Computed values

## D019 Ni3Sn, +1% uniaxial strain along [11-20]
PBEsol results
calculated band gap: 0.00 eV
observed: unstrained Ni3Sn (P63/mmc): band gap 0 eV (a metal, no gap)

## K2AlGaS4 (C2, No. 5), on the lattice of Rb2AlGaS4
HSE06 results
calculated band gap: 3.99 eV

## MgHfF6 (P-31c)
MN12-SX results
calculated band gap: 10.32 eV

## ScInB2O6 (R-3, No. 148)
Hartree-Fock results
calculated band gap: 15.17 eV

## Fe8Co4SnGe3 (P-43m)
HSE06 results
calculated band gap: 0.00 eV

## ordered ScAs0.5Sb0.5 (R-3m, No. 166)
HSE06 results
calculated band gap: 0.00 eV

## NiIn5 (P4/mmm)
HSE06 results
calculated band gap: 0.00 eV

## Nb3B2 (P4/mbm), +2% uniaxial strain along [110]
PBEsol+DMFT results
calculated band gap: 0.00 eV
observed: unstrained Nb3B2 (P4/mbm): band gap 0 eV (metallic, no gap)

## Ca2Ga6SiGe (Amm2)
LDA results
calculated band gap: 0.00 eV

## Fe7SnAl4 (P-3m1)
HSEsol results
calculated band gap: 0.00 eV

## TaRh (P4/nmm, No. 129)
HSE06 results
calculated band gap: 0.00 eV
observed: TaRh (phase not stated): band gap 0 eV (a metal, no gap)

## Pd3Ni3Ag2AuSn6 (R3), +2% biaxial strain in the (10-10) plane
HSEsol results
calculated band gap: 0.00 eV